Relaxed structures from a DFT study of InGaZnO4 (R3m) with I on 6.25% of the O sites (3.1×10²¹ cm⁻³); crystal with Ga and Zn in separate layers, periodic array of neutral dopants, site beside 1 Ga and 3 Zn, at the undoped r2SCAN lattice

They can include metastable forms, forms that only their symmetry keeps from distorting, and reference structures, such as a clean host or a free molecule. Many lattices were held, and may come from another functional.

A doped cell (Ga4In4Zn4O15I), relaxed in r2SCAN on the undoped crystal's lattice:
{"group": "R3m", "cell": {"a": 6.621, "c": 25.765}, "sites": [["Ga", "3a", 0, 0, 0.0594], ["Ga", "9b", 0.0001, 0.5001, 0.0677], ["I", "3a", 0, 0, 0.1577], ["In", "3a", 0, 0, 0.2884], ["In", "9b", 0.0055, 0.5028, 0.2868], ["O", "3a", 0, 0, 0.4001], ["O", "3a", 0, 0, 0.5767], ["O", "3a", 0, 0, 0.9892], ["O", "9b", 0.0026, 0.5013, 0.582], ["O", "9b", 0.01, 0.505, 0.1429], ["O", "9b", 0.1668, 0.3337, 0.7323], ["O", "9b", 0.1675, 0.3349, 0.3264], ["Zn", "3a", 0, 0, 0.5013], ["Zn", "9b", 0.0859, 0.543, 0.51]]}
